Computed values

| Compound | Symmetry | System | Theory | Remark | Result | experimental value |
|---|---|---|---|---|---|---|
| fluorite-type Al2Cu | - | substitutional Sn impurity at the Al site, site fraction 1/16 | PBEsol | - | substitution energy E_sub 0.43 eV | - |
| CoNi6 | C2/m | (100) surface, 9.9 Å film | PET-OMat-S (machine-learned potential) | - | surface energy σ 2.33 J m⁻² | - |
| MnSnGe | P4/nmm | (100) surface, 10.8 Å film | PBE | not the ground state | surface energy σ 0.64 J m⁻² | - |
| YSc5N6 (100) surface | C2/m, monoclinic | d_slab = 13.8 Å | PET-MAD-S 1.6 (machine-learned potential) | - | surface energy σ 1.60 J m⁻² | - |
| CdHgZnTe3 (100) surface | Imm2, orthorhombic | d_slab = 9.0 Å | RPBE | - | EA 3.52 eV | - |
| WPb2 | P6_222, hexagonal | - | PBE | - | lattice constant a 5.555 Å; c lattice constant 7.609 Å; volumetric mass density 14.65 g/cm^3; ⟨d_NN⟩ 2.987 Å; minimum nearest-neighbour distance 2.987 Å | - |
| Hf2CS | R-3m, rhombohedral | substitutional Br impurity at the S site, site fraction 1/7 | PBE | - | substitution energy E_sub 2.33 eV | - |
| TaNb3O8 | Cmmm | neutral Nb vacancy (site 2 of 2), 24-atom cell | PBE | - | DOS near E_F (about ±0.4 eV) 0.196 states/eV per atom | - |
| CdF2 | - | neutral Cd vacancy in a sheet, 36-atom cell, F-rich | revPBE+D3(BJ) | doubtful: it includes the strain energy of another functional's geometry | ΔE_f 1.54 eV | - |
| NiSb2 | Pnnm | (010) surface, 9.4 Å film | PBEsol | - | DOS near E_F (about ±0.2 eV) 0.531 states/eV per atom | - |
| 3R-TaS2 | - | isolated sheet, layer count 2 | PBE | - | work function 6.04 eV | TaS2 (P63/mmc): work function = 5.6 eV |
| ZrWMo2Si4 | Pmm2, orthorhombic | substitutional Ag impurity at the W site, site fraction 1/4 | r2SCAN | - | lattice constant a 3.216 Å; lattice parameter b 7.539 Å; c lattice constant 5.184 Å; average distance from the dopant site to its 6 nearest neighbors 2.583 Å; ΔV_atom/V_atom 0.235 % | - |
| CsCl-type HfCo (110) surface | - | d_slab = 8.9 Å | PW91 | - | calculated energy band gap 0.00 eV | - |
| zinc-blende AlSb (110) surface | - | d_slab = 10.9 Å | r2SCAN | - | ⟨d_NN⟩ 2.660 Å; height difference between the highest and lowest nuclei in the film 9.240 Å; minimum nearest-neighbour distance 2.639 Å | - |
| BiInI2Br4 | P1, triclinic | isolated sheet, layer count 2 | PBE0@PBE | - | EA 4.04 eV | - |
| LiGaSe2 | R3m, rhombohedral | neutral Se interstitial, 28 atoms per supercell | PBE | - | largest host-atom relaxation distance 1.080 Å | - |
| ScCl3 | R-3 | sheet, 1 layer | PBE+D3(BJ) | - | electron band mass 2.23 m0 | - |
| YScF6 | Fm-3m, cubic | substitutional Zr impurity at the Y site, site fraction 1/4 | MACE-MPA-0 (machine-learned potential) | - | substitution energy E_sub 2.40 eV | - |
| ordered In0.5Ga0.5As0.75P0.25 | Fmm2, orthorhombic | -1% biaxial strain in the (010) plane, {100} in the parent tetragonal cell | HSE06@PBE | - | calculated maximum gap around the Fermi energy 0.823 eV; calculated E_gap (HOMO-LUMO) 0.823 eV | - |
| ordered SnGe0.5Si1.5N4 | Pm, monoclinic | neutral vacant Sn site (site 2 of 2), 28 atoms per supercell | AM05 | - | net spin magnetic moment per cell 3.999 μ_B; largest single-site spin moment (m_max) 0.569 μ_B | - |
| HgIn (11-20) surface | R-3m, rhombohedral | d_slab = 7.4 Å | PBE | - | work function 3.99 eV | - |
| Li2CuO2 | Immm | - | PBE | doubtful | magnetization M 0.20 μB/atom | saturation moment per atom = 0.198 μB (single crystal, in a saturating field, 1.45 K, pulsed-field magnetization to 60 T) |
| ZrSnTe (100) surface | P4/nmm, tetragonal | d_slab = 4.1 Å | PBE | - | ⟨d_NN⟩ 2.873 Å; height difference between the highest and lowest nuclei in the film 3.567 Å; minimum nearest-neighbour distance 2.872 Å | - |
| HfZr2CN2 | P-3m1 | B substituting for C, 1 in 4 | RPBE | - | DOS near E_F (about ±0.4 eV) 0.269 states/eV per atom | - |
| Ge2CO2 | I-4m2 | sheet, 2 layers | PBE+D3(BJ) | - | ionisation energy 7.52 eV | - |
| Ta2MoO8 | - | isolated sheet | PBE | doubtful | ionisation energy 8.86 eV | - |
| HfSiO4 (010) surface | Cmmm, orthorhombic | d_slab = 13.0 Å | revTPSS | - | EA 5.65 eV | - |
| AlB2P2As | P3m1 | (11-20) surface, 10.0 Å film | PBEsol | - | surface energy σ 0.72 J m⁻² | - |
| ordered Mo0.75W0.25Si2 (010) surface | Immm, orthorhombic | d_slab = 11.7 Å | PBE | doubtful: it includes the strain energy of another functional's geometry | surface energy σ 2.43 J m⁻² | - |
| BiSbSeTe2 | P2_1/m, monoclinic | isolated sheet, layer count 2 | r²SCAN+rVV10 | - | ionisation energy 5.16 eV | - |
| Bi2O3 (001) surface | P-42_1c, tetragonal | d_slab = 5.5 Å | PBEsol | - | EA 4.04 eV | - |
| ZrSnS3Se | P3m1 | neutral S vacancy (site 2 of 3), 24-atom cell, from the pure elements | PBE+D3(BJ) | - | ΔE_f 3.88 eV | - |